Calculated properties

Formula & Symmetry & Functional & Result & experimental value \\
\hline
1T-tin(IV) selenide & P$\bar{3}$m1 & r2SCAN & computed min. direct gap 1.44 eV & smallest direct gap = 1.62 eV (optical measurement) \\
BaIn$_{2}$O$_{4}$ & P2$_{1}$/c & B3LYP & computed bandgap 3.0 eV & band gap = 2.8 eV (monoclinic, powder, diffuse reflectance) \\